First-principles data

the WIrO₄ (0 1 0) surface (No. 65) (9.9-Å-thick slab) was studied in GGA-PBE, where its DOS within ~0.2 eV of E_F equals 0.382 states/eV per atom.
Within GGA-PBE, the CoNiSi₂ (0 1 0) surface (No. 26) (5.8-Å-thick slab) is found to have a DOS within ~0.2 eV of E_F of 0.768 states/eV per atom.
Within GGA-PBEsol, the Zr₃CN₂ (0 0 1) surface (No. 71) (9.9-Å-thick slab) is found to have a DOS within ~0.2 eV of E_F of 0.435 states/eV per atom.
Within GGA-PBE, the MnFeNi₂ (1 0 0) surface (No. 119) (5.3-Å-thick slab) is found to have a DOS within ~0.2 eV of E_F of 1.028 states/eV per atom, a spin polarisation in the vicinity of the Fermi level of -42.16 % and a largest on-site spin moment of 3.806 Bohr magnetons.
Within revPBE+SOC, the ordered NbAs₀.₅P₀.₅ (0 1 0) surface (No. 44) (6.8-Å-thick slab) is found to have a DOS within ~0.2 eV of E_F of 0.577 states/eV per atom.
Within r²SCAN, CoPd (No. 12) is found to have a DOS within ~0.2 eV of E_F of 0.873 states/eV per atom, an average Fermi velocity of 3.387 10⁵ m/s, a spin polarisation in the vicinity of the Fermi level of -72.01 % and a largest on-site spin moment of 2.199 Bohr magnetons. In experiments on CoPd (alloy, Fm-3m), the ordered moment is 2 μB (for Co, neutron diffuse scattering).
Within RPBE, a (111)-oriented film of AuBi₂ (thickness ≈ 8 Å, Sb substituted for the outermost Bi) is found to have a DOS within ~0.2 eV of E_F of 0.501 states/eV per atom.
The (001) surface of MnP-type CrP (Pnma) (8.8 Å film) was studied in DFT-LDA (remark: doubtful), where its DOS within ~0.2 eV of E_F equals 1.109 states/eV per atom.